Computed values

formula & symmetry & functional & result & experiment \\
\hline
BaLa2WO7 & P21/c & hybrid DFT (HSE06) & calculated smallest direct gap 4.40 eV & - \\
La$_2$Ti$_5$O$_{13}$ & No. 32 & DFT (r2SCAN) & calculated smallest direct gap 2.47 eV & - \\
Mo4Te5Se3 & Cm & hybrid DFT (HSE06) & calculated smallest direct gap 1.55 eV; calculated SOC-corrected band gap 1.28 eV & - \\
AgHg$_2$AlSe$_4$ & No. 121 & HSE06+D3 & calculated smallest direct gap 1.06 eV; calculated SOC-corrected band gap 0.98 eV; crystal density 6.84 g/cm^3; formation energy with respect to competing phases 6 meV atom⁻¹ & - \\
TlAuGeTe$_3$ & No. 124 & hybrid DFT (HSE06) & calculated smallest direct gap 0.81 eV & - \\
Cd$_5$Te$_4$S & No. 160 & hybrid DFT (HSE06) & calculated smallest direct gap 1.17 eV & - \\
CoTa$_9$O$_{24}$ & No. 1 & hybrid DFT (HSE06) & calculated smallest direct gap 3.72 eV & - \\
Be$_2$GeN$_2$ & No. 36 & hybrid DFT (HSE06) & calculated smallest direct gap 0.83 eV & - \\
Cs$_2$Li$_2$HfO$_4$ & No. 132 & hybrid DFT (HSE06) & calculated smallest direct gap 5.50 eV; calculated SOC-corrected band gap 5.38 eV; crystal density 4.98 g/cm^3; formation energy with respect to competing phases 200 meV atom⁻¹ & - \\
Mg$_3$NiO$_4$ & No. 139 & r2SCAN+U+rVV10 & calculated smallest direct gap 4.27 eV & - \\
Ag2InGaTe3Se & P1 & hybrid DFT (HSE06) & calculated smallest direct gap 1.07 eV & - \\
HgTe$_2$ & No. 113 & hybrid DFT (HSE06) & calculated smallest direct gap 1.61 eV & - \\
A-La$_2$O$_3$ & - & hybrid DFT (HSE06) & calculated smallest direct gap 5.42 eV; calculated SOC-corrected band gap 5.27 eV & band gap = 5.4 eV (single crystal, optical absorption edge); La2O3 (C-form, Ia-3): optical gap = 5.6 eV (film, onset of strong absorption, UV absorption edge) \\
Bi$_4$Te$_3$S$_3$ & No. 160 & HSE06+D3 & calculated smallest direct gap 0.56 eV; crystal density 7.72 g/cm^3; formation energy with respect to competing phases 15 meV atom⁻¹ & Bi2Te1.5S1.5 (alloy, R-3m): band gap = 0.2 eV (ARPES at 10-80 K) \\
KBa2SnBiH2(CN2) & P3m1 & hybrid DFT (HSE06) & calculated smallest direct gap 1.41 eV & - \\
Li3HTe & Pm-3m & hybrid DFT (HSE06) & calculated smallest direct gap 4.54 eV & - \\